Calculated properties

fluorite-type LaH2 (Fm-3m); PBEsol; electron-phonon resistivity at 300 K: 16.3 μΩ cm [measured: resistivity = 30 μΩ cm (295 K)]
InAlP2 (P3m1, #156); PBEsol; V/N: 22.8 Å^3/atom
GaAlPSb (Pmm2), -3.6% uniaxial strain along [010], other dimensions held; HSE06; calculated bandgap: 0.71 eV
KAg3Br4 (Pm-3m, #221); r2SCAN; direction-averaged hole mass mh (harmonic mean): 0.657 m₀
Ni2AgGe (Fm-3m, #225); PBEsol; lowest ω_opt(Γ) (< 0 if imaginary): 157.5 cm-1
α-GeTe (R3m); PBEsol (remark: without LO-TO splitting); maximum zone-center phonon frequency (no LO-TO splitting): 115 cm-1 [measured: highest zone-centre phonon = 127 cm⁻¹ (rhombohedral ferroelectric, Raman scattering)]
GaAlN2 (R-3m, #166), -1% equibiaxial strain in (11-20); PBEsol on HSE06 bands + SOC; mean mobility of electrons over crystal directions at 300 K: 574.8 cm²/Vs; mean electron mobility in the plane of strain at 300 K: 544.5 cm²/Vs; μn (300 K, normal to strain plane): 635.4 cm²/Vs [measured: Al0.5Ga0.5N (alloy, P63mc): electron mobility = 33.6 cm²/(V s) (film, doped, 1.4e+18 carriers per cm³, 295 K, Hall mobility, van der Pauw Hall effect)]
K3NaF4 (Pm-3m, #221); PBEsol; mass per unit volume: 2.566 g/cm^3; nearest-neighbor distance averaged over all atoms: 2.596 angstrom; lattice constant a: 5.192 angstrom; Na–neighbour distance averaged over the 6 closest atoms: 2.596 angstrom; K–neighbour distance averaged over the 6 closest atoms: 2.596 angstrom
WC-type molybdenum phosphide, uniaxial strain ε = -0.5% along [11-20]; PBEsol; density of states within about 0.2 eV of the Fermi energy: 0.380 states/eV per atom; mean carrier speed at the Fermi energy: 6.365 10⁵ m/s; ħω_p (directional average): 5.581 eV; ⟨ρλ⟩ (orientational average): 11.03 10⁻¹⁶ Ω m²; E(ε) − E(0): 0.307 meV atom⁻¹; uniaxial stress (tension positive): -1.467 GPa
Ta3Ru2Al (P4/mmm); PBEsol; V/N: 16.0 Å^3/atom
Fe3Ag (Pm-3m, #221); AM05 (remark: doubtful: it includes the strain energy of another functional's geometry); ΔH_mix from the Fm-3m end members Ag and Fe: 355.0 meV atom⁻¹
In2GaN3 (I4/mmm, #139), in the Sc2GaN3 lattice; LDA; calculated lowest direct band-gap energy E_dir: 1.879 eV
AlNbC (R3m, #160); PBEsol; V/N: 12.5 Å^3/atom
c-boron arsenide, +2.25% equibiaxial strain in (001); PBEsol; longitudinal sound speed in the polycrystalline material: 7.492 km s⁻¹; polycrystalline transverse sound velocity: 4.904 km s⁻¹; Debye temperature derived from elastic moduli: 663.7 K [measured: unstrained BAs (zincblende, F-43m): Debye temperature = 800 K]
LaSn2Pb (P4/mmm); PET-OMAD-S (machine-learned potential); formation energy: -0.51 eV/atom
NbZrRuC (P-6m2); PBEsol (remark: without LO-TO splitting); maximum zone-center phonon frequency (no LO-TO splitting): 597 cm-1